Calculated properties

B27 FeB (-0.8% equibiaxial strain in (001)) was studied in LDA, where its density of states within about 0.2 eV of the Fermi energy equals 0.816 states/eV per atom, its DOS spin polarization near E$_{F}$ equals -76.49 % and its highest spin magnetic moment among all atomic sites equals 1.112 μ_B. When unstrained FeB (Pnma) is measured, the ordered moment is 1.1 μB (for Fe, 4 K, magnetisation).

intermetallic NbGa$_{3}$ (#139) was studied in PBEsol (remark: without LO-TO splitting), where its highest Γ-point phonon frequency equals 250 1/cm.

ordered SnCd$_{0.5}$Hg$_{0.5}$Te$_{2}$ (#8) was studied in PBEsol, where its hole conductivity effective mass (directional harmonic mean) equals 0.244 m_e.

MoSi$_{7}$C$_{8}$ (#160) (uniaxial strain ∥ [0001]: +0.5%) was studied in MACE-MPA-0 (machine-learned potential), where its energy relative to the unstrained structure equals 0.355 meV/atom and its longitudinal stress in uniaxial tension (+) or compression (−) equals 2.106 GPa.

Si was studied in PBE, where its calculated smallest direct gap equals 2.547 eV. Experimentally, Si (Fd-3m) has a smallest direct gap of 3.4 eV (298 K, at Γ).

Within PET-OMat-S (machine-learned potential), intermetallic NbRuCo$_{2}$ (#123) is found to have a bulk elastic modulus of 224 GPa.

Mg2Ti3O8 (P63mc) (on the lattice of Mg2Zr3O8) was studied in PBE, where its avg. NN distance r$_{NN}$ equals 2.040 angstrom and its average Ti-site bond length (6 nearest neighbors) equals 2.061 angstrom.

A sheet of SnGeBi4Se8 was studied in PBE+D3(BJ), where its a equals 4.090 angstrom, its cell parameter along the b axis equals 7.080 angstrom, its avg. NN distance r$_{NN}$ equals 2.827 angstrom and its thickness t measured between outermost atomic centres equals 10.71 angstrom.

Within PET-MAD-S 1.6 (machine-learned potential), TiSi$_{2}$O$_{6}$ (#21) (-0.75% equibiaxial strain in (100)) is found to have an atomic volume of 15.5 Å³ per atom.

Within PBE, ZrSiO$_{4}$ (#3) (remark: doubtful: it includes the strain energy of another functional's geometry) is found to have a ΔE$_{f}$ of -3.01 eV atom⁻¹. Experimentally, ZrSiO4 (phase not stated) has a formation enthalpy of -2033.4 kJ/mol (298 K).

HfSiO$_{4}$ (#166) was studied in PBEsol, where its conduction-band effective mass equals 0.84 m_e.

W2SeTe3 (P3m1) (+1.2% biaxial strain in the (0001) plane) was studied in LDA, where its energy relative to the unstrained structure equals 3.628 meV/atom and its average of the two in-plane principal stresses (tension taken as positive) equals 2.166 GPa.

Within PET-OMat-S (machine-learned potential), CaZrTe$_{3}$ (calcium zirconium telluride) (#194) is found to have a ΔE$_{f}$ of -0.85 eV atom⁻¹.

Sr2Ge2As3Cl3 (Cm) was studied in optB88-vdW (remark: doubtful: it includes the strain energy of another functional's geometry), where its ΔE$_{f}$ equals -1.11 eV atom⁻¹.

Within SevenNet-l3i5+D3(BJ) (machine-learned potential), C (Ia-3) (+2.4% biaxial strain in the (110) plane) is found to have an energy relative to the unstrained structure of 16.89 meV/atom and an average of the two in-plane principal stresses (tension taken as positive) of 20.54 GPa.

Within PBEsol, cubic perovskite PbSnO$_{3}$ is found to have a calculated smallest direct gap of 2.469 eV. As measured, PbSnO3 (Fd-3m) has a band gap of 2.8 eV (powder, UV-vis diffuse reflectance).

Within PBE+D3(BJ), ordered ZnSe$_{0.5}$Te$_{0.5}$ (#156) (uniaxial strain ∥ [0001]: -2.4%) is found to have a hole conductivity effective mass (directional harmonic mean) of 0.281 m_e.

Within PET-MAD-S 1.6 (machine-learned potential), TiWSi$_{4}$ (titanium tungsten silicide) (#38) is found to have a lowest Γ-point phonon frequency excluding acoustic modes (imaginary reported as negative) of 140.3 1/cm.

NbAs (niobium arsenide) (#109) (uniaxial strain ∥ [001]: +2.4%) was studied in SevenNet-l3i5 (machine-learned potential), where its lowest Γ-point phonon frequency excluding acoustic modes (imaginary reported as negative) equals 126.5 1/cm.

ordered Si$_{0.5}$Ge$_{0.5}$ (#156) (uniaxial strain ∥ [1$\bar{1}$00]: -1.5%) was studied in Tersoff (force field), where its atomic volume equals 21.1 Å³ per atom.

GeZrO$_{4}$ (#59) was studied in PBEsol, where its conduction-band effective mass equals 0.28 m_e.

ordered Ga$_{0.5}$Al$_{0.5}$N (#156) (+1% equibiaxial strain in (0001), other strain components zero) was studied in PBE, where its calculated band-gap energy equals 2.68 eV.

RuNi$_{3}$Ge$_{2}$Si$_{2}$ (#6) was studied in PET-OMat-S (machine-learned potential), where its ΔE$_{f}$ equals -0.39 eV atom⁻¹.

Within HSE06@PBE, rutile GeO$_{2}$ (#136) (+4.5% [100]/[001] shear strain) is found to have a calculated band-gap energy of 2.95 eV. Experiment gives unstrained GeO2 (rutile, P42/mnm) a band gap of 4.68 eV (10 K, optical absorption).